Formula	Space group	System	Theory	Remark	Result	lab value
PbCs2O3	Cmc21	Sn_Pb, on 1 of 6 sublattice sites	HSE06@PBE	-	theoretical max. energy gap near EF 3.108 eV; theoretical HOMO-LUMO gap 3.108 eV	-
kotoite (Mg3B2O6)	-	Hg_B, 12.5% Hg substitution	PBE0@PBE	-	theoretical max. energy gap near EF 3.864 eV; theoretical HOMO-LUMO gap 2.658 eV; total spin magnetic moment of the cell 1 μ_B; maximum atom-resolved spin moment 0.295 μ_B	-
ScGe2SbTe5	P3m1	-	DFT (LDA)	-	theoretical max. energy gap near EF 0.386 eV; theoretical HOMO-LUMO gap 0.386 eV	-
ZnMg4O5	R-3m	F_O (site 3 of 3), on 1 of 20 sublattice sites	PBE+D3	-	theoretical max. energy gap near EF 2.674 eV; theoretical HOMO-LUMO gap 0.000 eV	-
Ti2SrBaO6	Amm2	O_i×, 30-atom host supercell	DFT-HSE06	-	theoretical max. energy gap near EF 3.541 eV; theoretical HOMO-LUMO gap 3.541 eV	Ba0.5Sr0.5TiO3 (alloy, Pm-3m): optical gap 3.05 eV (film, spin-coated at 5500 rpm on Si, annealed at 850 C, Tauc plot from reflectance)
GaLiTe2	P-4m2	V_Ga×, 32-atom host supercell	DFT-PBEsol	doubtful: the moment doesn't fit the electron count, so bands are partly filled on this k-mesh	theoretical max. energy gap near EF 0.448 eV; theoretical HOMO-LUMO gap 0.000 eV	undoped GaLiTe2 (chalcopyrite, I-42d): band gap 2.31 eV
CdLi2GeSe4	I-42m	-	PBEsol+D3(BJ)-ATM	-	theoretical max. energy gap near EF 1.451 eV; theoretical HOMO-LUMO gap 1.451 eV	CdLi2GeSe4 (Pna21): band gap 2.5 eV (powder, diffuse reflectance)
Zn4Si3GeN8	P1	V_Zn× (site 1 of 4), 32-atom host supercell	r²SCAN0	-	theoretical max. energy gap near EF 2.555 eV; theoretical HOMO-LUMO gap 1.927 eV; total spin magnetic moment of the cell 2 μ_B; maximum atom-resolved spin moment 0.584 μ_B	-
MoWSe4	P-6m2	-	DFT-HSE06	-	theoretical max. energy gap near EF 1.276 eV; theoretical HOMO-LUMO gap 1.276 eV	Mo0.5W0.5Se2 (monolayer, P63/mmc): optical gap 1.65 eV (monolayer, 12 K, photoluminescence)
Ga6P5As	R3	-	PW91	-	theoretical max. energy gap near EF 1.199 eV; theoretical HOMO-LUMO gap 1.199 eV	-
BaAlBO3F2	P-62c	neutral Al vacancy, 48-atom cell	HSE06@PBE	-	theoretical max. energy gap near EF 5.295 eV; theoretical HOMO-LUMO gap 1.907 eV; total spin magnetic moment of the cell 3 μ_B; maximum atom-resolved spin moment 0.424 μ_B	undoped BaAlBO3F2 (P-62c): optical gap 7.52 eV (UV absorption edge)
Zr2TiHfO8	C222	-	DFT-PBE	-	theoretical max. energy gap near EF 2.941 eV; theoretical HOMO-LUMO gap 2.941 eV	-
PbCdSSe	R3m	neutral Se vacancy, 28-atom cell	DFT-PBE	-	theoretical max. energy gap near EF 0.506 eV; theoretical HOMO-LUMO gap 0.506 eV	-
antifluorite Li2S	Fm-3m	-	DFT-PBEsol	-	theoretical max. energy gap near EF 3.205 eV; theoretical HOMO-LUMO gap 3.205 eV	-
Al2Ga3InN6	P3m1	In_Ga× (site 2 of 3), 36-atom host supercell	HSE06@PBE	-	theoretical max. energy gap near EF 2.026 eV; theoretical HOMO-LUMO gap 2.026 eV	-
pre-perovskite TiPbO3	-	In_Pb, on 1 of 8 sublattice sites	PBE0	doubtful	theoretical max. energy gap near EF 2.179 eV	-
Pb2SSe	P4/nmm	-	HSE06@PBE	-	theoretical max. energy gap near EF 0.569 eV; theoretical HOMO-LUMO gap 0.569 eV	PbS0.5Se0.5 (alloy, Fm-3m): band gap 0.33 eV (300 K)
NbTa3O10	Pmm2	W_Ta (7-fold site), on 1 of 6 sublattice sites	DFT-PBEsol	-	theoretical max. energy gap near EF 1.534 eV; theoretical HOMO-LUMO gap 0.000 eV	-
AlGaN2	P3m1	H_i×, 36-atom host supercell	DFT-PBEsol	-	theoretical max. energy gap near EF 2.382 eV; theoretical HOMO-LUMO gap 0.000 eV	-
Al6As4SbP	C222	Te_As (site 2 of 2), 25% Te substitution	DFT-r2SCAN	-	theoretical max. energy gap near EF 1.026 eV; theoretical HOMO-LUMO gap 0.000 eV	-
BN	Fmm2	C_N, on 1 of 12 sublattice sites	HSE06@PBE	-	theoretical max. energy gap near EF 2.012 eV; theoretical HOMO-LUMO gap 1.407 eV; total spin magnetic moment of the cell 1 μ_B; maximum atom-resolved spin moment 0.180 μ_B	undoped BN (hexagonal, P63/mmc): band gap 6.5 eV (approximate)
Sn2MgGeO4	Pm	V_Sn× (site 1 of 2), 32-atom host supercell	rVV10	-	theoretical max. energy gap near EF 0.512 eV; theoretical HOMO-LUMO gap 0.060 eV	-
CdInAlO4	R3m	N substituting for O (site 4 of 4), 1 in 16	PBEsol0	doubtful	theoretical max. energy gap near EF 0.822 eV	-
Hg2CdSe3	P3m1	Ag_Hg (site 1 of 2), on 1 of 8 sublattice sites	DFT-HSE06	-	theoretical max. energy gap near EF 0.318 eV; theoretical HOMO-LUMO gap 0.000 eV	-